[DFT-HSE06] Al2Ni3Ca (space group P6/mmm), at 4 GPa: computed band gap = 0.00 eV
[rVV10] TiZrHfS6 (space group P3m1): formation energy = -1.59 eV/atom
[DFT-PBEsol] Sn4Ge7Si (space group P3m1), -2% biaxial strain in the (0001) plane: lowest optical phonon at the zone centre (negative if imaginary) = 24.50 cm⁻¹
[DFT-PBEsol] AlZnMg4 (space group I422): phonon-limited resistivity at 300 K = 7.7 μΩ cm
[r2SCAN+D3(BJ)] Al3Ga3Te2SeS3 (space group P31m): volume = 25.2 Å³/atom
[QSGW] hexagonal boron nitride, -0.75% uniaxial strain along [1-100]: computed band gap = 6.93 eV; vs lab value: unstrained BN (hexagonal, P63/mmc): band gap = 5.9 eV
[DFT-r2SCAN] MgCaS2 (space group P4/mmm), +2.4% biaxial strain in the (001) plane: computed band gap = 2.77 eV
[WC] Al2SbAs (space group P4/mmm) (remark: doubtful): lowest optical phonon at the zone centre (negative if imaginary) = -46.79 cm⁻¹
[DFT-PBEsol] Li4Ba2Ca2SbAs3 (space group Cm) (remark: doubtful: it relaxed to a cell whose proportions differ from the given one's by over 8%): mean electron effective mass = 0.42 m_e
[PET-OMat-S (machine-learned potential)] Pd2B (space group Pnnm): volume = 12.9 Å³/atom; vs lab value: volume = 12.47 Å³/atom (diffraction)
[DFT-HSE06] RuCeBa2O6 (space group Fm-3m): net magnetic moment = 0.20 μB/atom
[BLYP] RuPSe (space group P2_1/c), at 12 GPa: computed smallest direct gap = 0.929 eV